Calculated properties

| compound | space group | case | method | calculated bandgap energy [eV] | measured |
|---|---|---|---|---|---|
| BaIn2O4 | P21/m | -0.8% biaxial strain in the (100) plane | TPSSh | 3.28 | unstrained BaIn2O4 (monoclinic, P21/c): band gap 2.8 eV (powder, diffuse reflectance) |